| Compound | Space group | Theory | Result | measured |
|---|---|---|---|---|
| Ba2AuInO6 | Fm-3m, #225 | r²SCAN+rVV10 | formation energy from the elements -1.82 eV/atom | - |
| K3Mg4H12 | Im-3m | r²SCAN | volume 13.1 Å³ per atom | - |
| Tl3TaS4 | I-43m, #217 | GGA-PBE | volume 30.1 Å³ per atom | volume 28.20 Å³/atom (diffraction) |
| LiYBe2O4 | I-4, #82 | r²SCAN | K_0 149 GPa | - |
| Li2AuBr3 | R-3m, #166 | r²SCAN+rVV10 | net magnetic moment μ 0.00 μB/atom | - |
| Na2CaCu3O6 | P-1, #2 | r²SCAN | calculated smallest direct band-gap energy E_g,dir 0.32 eV | - |
| CaRhO3 | Cmcm, #63 | r²SCANh | net magnetic moment μ 0.00 μB/atom | - |
| RbCdAs | P-6m2, #187 | r²SCAN | net magnetic moment μ 0.00 μB/atom | - |
| cubic barium calcium tungstate | - | r²SCAN+U | net magnetic moment μ 0.00 μB/atom | - |
| guanajuatite (bismuth selenide) | - | r²SCAN+D3 | D_calc 7.65 g cm⁻³; decomposition energy (negative if stable) 11 meV per atom | Bi2Se3 (paraguanajuatite, R-3m): density 7.68 g/cm³ (single crystal) |
| CrWO4 | C2/m, #12 | r²SCAN | D_calc 7.95 g cm⁻³; decomposition energy (negative if stable) -24 meV per atom; cohesive energy (E_coh) 6.15 eV/atom | - |
| AlVBO4 | Pnma | r²SCAN | volume 8.5 Å³ per atom | - |
| Li2InGaTe4 | Pm, #6 | HSEsol | calculated band-gap energy 1.58 eV | - |
| NaCuNiF6 | P21, #4 | r²SCAN+U | net magnetic moment μ 0.00 μB/atom | - |
| cubic lithium bismuthide | Fm-3m, #225 | HSEsol | formation energy from the elements -0.65 eV/atom | formation enthalpy -232.3 kJ/mol |
| LaCI | C2/m, #12 | HSE06+D3 | calculated band-gap energy 0.00 eV | band gap 0 eV (a metal, no gap) |
| KLi4Eu2Sb4 | Immm, #71 | r²SCAN | formation energy from the elements -0.90 eV/atom | - |
| Sr3I2Cl4 | R-3m, #166 | r²SCAN+rVV10 | net magnetic moment μ 0.00 μB/atom | - |
| K3LuBr6 | C2/c | r²SCAN+rVV10 | net magnetic moment μ 0.00 μB/atom | - |
| NaRh3O4 | Pm-3n, #223 | GGA-PBE | volume 11.3 Å³ per atom | - |
| Li2HfTeO6 | R3, #146 | r²SCAN | D_calc 6.52 g cm⁻³; decomposition energy (negative if stable) -10 meV per atom; cohesive energy (E_coh) 5.21 eV/atom | - |
| Th3RuPt2Al3 | P-62m | r²SCAN | net magnetic moment μ 0.00 μB/atom | - |
| chromium niobate | Cmmm, #65 | r²SCAN+rVV10 | D_calc 5.38 g cm⁻³; decomposition energy (negative if stable) 34 meV per atom; cohesive energy (E_coh) 6.39 eV/atom | - |
| half-Heusler LiGaSi | - | r²SCAN | volume 16.8 Å³ per atom | volume 18.83 Å³/atom (diffraction) |